Simulation summary

| crystal | space group | system | functional | remark | result | lab value |
|---|---|---|---|---|---|---|
| tetragonal In₂MnSnTe₄ | I-42m | - | MACE-MPA-0 (machine-learned potential) | - | formation energy per atom -0.20 eV atom⁻¹ | - |
| cubic Ba₇CaSn₈O₂₄ | Pm-3m | - | DFT (PBE) | - | volume per atom 14.5 Å^3/atom | - |
| orthorhombic HfTiSi₄ | F222 | uniaxially strained by +2% along [001], zero transverse strain | DFT (PBE) | - | average DOS within approximately ±0.2 eV of the Fermi level 0.359 states/eV per atom; strain energy 6.934 meV per atom; uniaxial stress (+ tensile, − compressive) 7.099 GPa | - |
| hexagonal tin carbide | P6₃mc | - | DFT (PBEsol) | - | volume per atom 15.9 Å^3/atom | - |
| rhombohedral LiAg₃O₂ | R-3m | - | MACE-MPA-0 (machine-learned potential) | - | bulk modulus K 60 GPa | - |
| β-bismuth monoiodide | - | - | DFT (PBE) | - | calculated direct band gap 0.717 eV | band gap 0.12 eV (at 316 K, by angle-resolved photoemission, on a single crystal) |
| GaAl3Sb2As2 | Pm | - | DFT (PBEsol) | - | lowest optical-branch frequency at the BZ center (negative for an imaginary mode) 47.58 cm-1 | - |
| rhombohedral Al₂NP | R3m | uniaxially strained by +1% along [1-100], zero transverse strain | r2SCAN meta-GGA | - | average nearest-neighbour interatomic distance 2.028 Å; minimum first-shell distance around P 2.249 Å; maximum first-shell P–neighbour separation r_max 2.341 Å | - |
| Na5LiS6 | Amm2 | - | DFT (PBEsol) | - | CBM effective mass 0.33 m₀ | - |
| tetragonal IrCuAl₂ | P4mm | - | LDA (VWN) | - | average DOS within approximately ±0.2 eV of the Fermi level 0.419 states/eV per atom; Fermi-surface average of v_F 4.175 10⁵ m/s | - |
| Sr2MnFeO6 | P4/mmm | +0.8% biaxial strain in the (100) plane | PW91 | - | magnetic moment 0.70 μB/atom | - |
| orthorhombic MgZn₅O₆ | C222 | [001] axis strained uniaxially by +3% | DFT (PBEsol) | - | calculated direct band gap 0.960 eV | - |
| GaB5As6 | Pmm2 | -3% uniaxial strain along [001] | r2SCAN+D3(BJ) | - | strain energy 9.227 meV per atom; uniaxial stress (+ tensile, − compressive) -6.474 GPa | - |
| monoclinic HfZrCoP | Pm | - | DFT (PBE) | - | length of lattice vector a 5.224 Å; lattice constant b 3.619 Å; c-axis length 7.399 Å; crystal density 9.085 g/cm^3; average nearest-neighbour interatomic distance 2.479 Å; conventional-cell β 110.0 degrees | - |
| cubic CSiO₄ | F-43m | - | SevenNet-0 (machine-learned potential) | - | isotropic shear modulus μ (Hill approximation) 66.87 GPa; polycrystalline Young's modulus (Hill) 180.1 GPa; single-crystal elastic constant C11 247.5 GPa; single-crystal elastic constant C12 169.4 GPa; single-crystal elastic constant C44 95.92 GPa; VRH Poisson's ratio 0.346 | - |
| h-BN | P63/mmc | - | r2SCAN meta-GGA | doubtful | reciprocal of the direction-averaged inverse hole effective mass 0.983 m₀ | - |